Computed values

Task: estimate the DFT-PBEsol result for NbWMo₆ in Pmmm (+3.6% axial strain in the [100] direction).
Answer: mean density of states in a window of roughly ±0.2 eV centred on EF 0.544 states/eV per atom

Q: What does DFT-PBEsol give for Ag₂NiSn in P4/nmm ((001) biaxial strain, ε = -4.5%)?
A: The mean density of states in a window of roughly ±0.2 eV centred on EF is 0.524 states/eV per atom and the average in-plane normal stress (+ tensile, − compressive) is -2.794 GPa.

Task: estimate the DFT-PBEsol result for PdNiSi₂ in Pmc2₁.
Answer: mean density of states in a window of roughly ±0.2 eV centred on EF 0.275 states/eV per atom

Q: What does RPBE give for KMo₂AgC₂ in P6̄m2 (-0.75% axial strain in the [0001] direction)?
A: The mean density of states in a window of roughly ±0.2 eV centred on EF is 0.643 states/eV per atom, the ΔE vs. the undeformed cell is 0.412 meV atom⁻¹ and the uniaxial stress σ (positive in tension) is -1.162 GPa.

Task: estimate the DFT-PBEsol result for MnCoPd₃Pt₃ in P4̄m2.
Answer: mean density of states in a window of roughly ±0.2 eV centred on EF 1.223 states/eV per atom, spin polarization around the Fermi energy -31.63 % and highest spin moment of any atom 3.671 μ_B

Q: What does DFT-PBE give for a 2D sheet of Pd₂SeTe?
A: The mean density of states in a window of roughly ±0.2 eV centred on EF is 1.023 states/eV per atom.

Task: estimate the PBE+rVV10L result for Mn₆IrFeN₂ in Fm3̄m.
Answer: mean density of states in a window of roughly ±0.2 eV centred on EF 1.246 states/eV per atom, spin polarization around the Fermi energy 10.18 % and highest spin moment of any atom 2.816 μ_B

Q: What does vdW-DF-cx give for Ag₂PtGa in F4̄3m?
A: The mean density of states in a window of roughly ±0.2 eV centred on EF is 0.343 states/eV per atom and the mean Fermi velocity ⟨vF⟩ is 10.12 10⁵ m/s.

Task: estimate the DFT-PBEsol result for HfZrN₂ in Pmmn ((001) biaxial strain, ε = -2%).
Answer: mean density of states in a window of roughly ±0.2 eV centred on EF 0.235 states/eV per atom, ΔE vs. the undeformed cell 18.22 meV atom⁻¹ and average in-plane normal stress (+ tensile, − compressive) -13.01 GPa

Q: What does DFT-PBE give for HfTaSi₂ in Pmmm?
A: The mean density of states in a window of roughly ±0.2 eV centred on EF is 0.495 states/eV per atom and the mean Fermi velocity ⟨vF⟩ is 6.006 10⁵ m/s.

Task: estimate the SCAN result for L10 FePt in P4/mmm ((001) biaxial strain, ε = +1.5%).
Answer: mean density of states in a window of roughly ±0.2 eV centred on EF 0.623 states/eV per atom, mean Fermi velocity ⟨vF⟩ 5.234 10⁵ m/s, spin polarization around the Fermi energy -58.03 %, highest spin moment of any atom 3.259 μ_B, ΔE vs. the undeformed cell 5.633 meV atom⁻¹ and average in-plane normal stress (+ tensile, − compressive) 4.648 GPa
Experiment gives FePt (P4/mmm) an ordered moment of 2.8 μB (for Fe, by neutron diffraction, on a bulk sample).

Task: estimate the DFT-PBE result for Hf₂GeSiTe₂ in P4̄m2 (remark: doubtful).
Answer: mean density of states in a window of roughly ±0.2 eV centred on EF 0.088 states/eV per atom